Calculated properties

As measured, FeCoPtNi (alloy, Fm-3m) has a saturation moment per atom of 1.452 μB (50 K, isothermal magnetization).
Q: What does GGA-PBEsol give for FeCoPtNi (space group Pmmm)?
A: The net moment is 1.41 μB/atom.

Task: estimate the GGA-PBEsol result for ZrVTe8 (space group No. 89) (-0.5% uniaxial strain along [110]).
Answer: net moment 0.07 μB/atom

Task: estimate the GGA-PBE result for NaMnO2 (sodium manganese(III) oxide) (space group No. 2) (-3% biaxial strain in the (001) plane).
Answer: net moment 0.00 μB/atom

Q: What does r2SCAN+rVV10 give for SnReSe4 (space group No. 10) (at 1.5 GPa)?
A: The net moment is 0.11 μB/atom.

Task: estimate the GGA-PBE result for CoCu (space group No. 129).
Answer: net moment 0.74 μB/atom

Task: estimate the PBEsol+D3(BJ) result for high-temperature hexagonal caesium copper trichloride.
Answer: net moment 0.20 μB/atom

Q: What does HSE give for EuCdSTe (space group No. 160)?
A: The net moment is 1.75 μB/atom.

Task: estimate the r²SCAN result for Ca2TiMnO6 (space group No. 123) (remark: not the ground state).
Answer: net moment 0.30 μB/atom